First-principles data

compound & symmetry & case & functional & remark & result & measured \\
\hline
LiPd2Al & I4/mmm & - & r2SCAN+rVV10 & - & energy of formation -0.79 eV per atom & - \\
Ti2V3CrB2C4 & Amm2 & - & DFT-r2SCAN & - & shear modulus 203 GPa; Young's modulus 483 GPa & - \\
WCoIr2 & Cmcm & - & DFT-r2SCAN & - & shear modulus 157 GPa; Young's modulus 405 GPa & - \\
Rb2Hf6N9 & R-3 & - & DFT-r2SCAN & - & net moment 0.00 μB per atom & - \\
SrCu2O4 & I41/a & - & DFT-r2SCAN & - & shear modulus 47 GPa; Young's modulus 126 GPa & - \\
TmPt4 & Imma & - & DFT-r2SCAN & - & elongation of the equilibrium shape 1.02; flatness of the equilibrium shape 1.04; share of the equilibrium shape on its main form of face 28 %; mean surface energy of the equilibrium shape 1.86 J/m²; formation energy of a 5 nm particle -0.663 eV per atom; sphericity of the equilibrium shape 0.95 & - \\
ThAs2 & P21/m & (001) surface & DFT-r2SCAN & on (001), N next to Th, H to As & energy of NH3's fragments side by side in r2SCAN 0.21 eV & - \\
thallous dichromate (Tl2Cr2O7) & R3m & - & DFT-r2SCAN & - & volume 11.4 Å³ per atom & Tl2Cr2O7 (P-1): volume 16.72 Å³/atom (diffraction) \\
Ir6BeZnGa4 & P4mm & - & DFT-r2SCAN & - & volume 13.3 Å³ per atom & - \\
NiPtCuIn & Pmmm & - & DFT-r2SCAN & - & volume 14.2 Å³ per atom & - \\
MnFe2Sb2(PO4)5(SO4) & P1 & - & r2SCAN+U & - & shear modulus 40 GPa; Young's modulus 100 GPa & - \\
Y3Ni13Ru2(510) & Cmmm & - & DFT-r2SCAN & - & surface energy 2.14 J/m² & - \\
titanium(IV) oxide-B & - & - & DFT-r2SCAN & - & computed least direct gap 3.39 eV & TiO2 (anatase, I41/amd): smallest direct gap 3.98 eV (experiment quoted from earlier work) \\
Sb2TeSe3 & P21/m & - & DFT-HSE06 & - & computed least direct gap 0.53 eV; computed band gap with spin-orbit coupling 0.39 eV & - \\
Li4C3 & C2/m & - & DFT-HSE06 & - & computed least direct gap 2.45 eV & - \\
ZrRuIrGa(111) & Pmmm & - & DFT-r2SCAN & - & surface energy 1.95 J/m² & - \\
In7GaP8 & F-43m & - & r2SCAN+rVV10 & - & shear modulus 36 GPa; Young's modulus 92 GPa & - \\
Na7Ti12O28 & Pm & - & DFT-r2SCAN & - & bulk modulus 94 GPa & - \\
Hf3Si2As4 & Pmmn & - & DFT-r2SCAN & - & shear modulus 77 GPa; Young's modulus 192 GPa & - \\
In2Ga4S9 & Cmc21 & - & r2SCAN+rVV10 & - & shear modulus 19 GPa; Young's modulus 50 GPa & - \\
CsCeZnS3 & Cmcm & elements: metals & DFT-r2SCAN & - & energy of the cheapest swap of two unlike atoms 2.15 eV & - \\
MgInAlSiO6 & P21 & - & DFT-r2SCAN & - & shear modulus 132 GPa; Young's modulus 334 GPa & - \\
Hf2ZrN4 & Cmcm & - & DFT-r2SCAN & - & energy of formation -1.86 eV per atom & - \\
Ta7Si5As6Se & P-4m2 & - & DFT-r2SCAN & - & volume 16.4 Å³ per atom & - \\
Sr9Bi2Te6 & P21/c & - & DFT-HSE06 & - & computed least direct gap 1.55 eV & - \\
Li8Cu7In16S32 & P-4 & NM calculation & DFT-r2SCAN & - & energy of formation -0.88 eV per atom & - \\
BaV10O17 & C2/c & - & r2SCAN+U & - & volume 10.8 Å³ per atom & - \\
HfNi12In2Ga13 & I-4m2 & - & r2SCAN+rVV10 & - & net moment 0.00 μB per atom & - \\
Cu3MoAsSe3 & R3m & - & DD-r2SCANH with spin-orbit coupling & - & excess of the least direct gap over the band gap by DD-r2SCANH 0.46 eV & - \\
Al2P2SeS7 & P-4 & - & HSE06+D3 & - & volume 21.6 Å³ per atom & - \\
Mg2Rh & I4/mmm & (001) surface & r2SCAN+rVV10 & - & work function 3.24 eV & - \\
KTl3Cl4(321) & Im-3m & - & r2SCAN+rVV10 & - & surface energy 0.31 J/m² & - \\